Calculated properties

ordered PbS0.5Se0.5 (R-3m, #166) / LDA / computed lowest direct band-gap energy E_dir 0.208 eV; vs lab value: PbS0.5Se0.5 (alloy, Fm-3m): band gap 0.33 eV (300 K)
SnSi3C4 (P3m1), (11-20) surface, 8.0 Å film / PBEsol / computed lowest direct band-gap energy E_dir 0.376 eV
zinc blende gallium(III) phosphide (F-43m, #216) / r²SCAN / computed lowest direct band-gap energy E_dir 2.361 eV; vs lab value: smallest direct gap 2.78 eV (zincblende, 300 K, at zone centre)
AgNO2 (silver nitrite) (Imm2, #44), 2D slab, 1 layer / optB86b-vdW / computed lowest direct band-gap energy E_dir 1.921 eV